Computed values

With HSE12+SOC, we obtain for a two-dimensional (2D) nanosheet of Pt3SnS4Se4 (#8) (2 ML) a computed band gap Eg of 1.49 eV. Calculations on gamma-manganese(IV) oxide (#12) with HISS (remark: not the ground state) yield a computed band gap Eg of 3.00 eV. Experiment gives MnO2 (β) a band gap of 0.26 eV (thermal gap from intrinsic conduction, intrinsic conductivity vs temperature). With PBEsol, we obtain for Sn3TiSc2Na2O12 (#146) a computed band gap Eg of 2.89 eV. With HSE06+D3(BJ), we obtain for a two-dimensional (2D) nanosheet of Ag2BrCl3 (#6) (1 monolayer) a computed band gap Eg of 0.00 eV. Calculations on a (10-10)-cut slab of Au3Rh2Y3 (film thickness ~12 Å, plane indexed on the ordered lattice) with HSE06 yield a computed band gap Eg of 0.00 eV. With HSE06, we obtain for the (11-20) surface of ScPdSi (P-6m2) (10.6 Å film) a computed band gap Eg of 0.00 eV. Experiment gives bulk ScPdSi (Pnma) a band gap of 0 eV (a metal, no gap). Calculations on Fe3GeTe2 (P63/mmc) with HSE06+D3(BJ) yield a computed band gap Eg of 0.00 eV. With LDA, we obtain for Sn3S5Se (#8) a computed band gap Eg of 1.03 eV.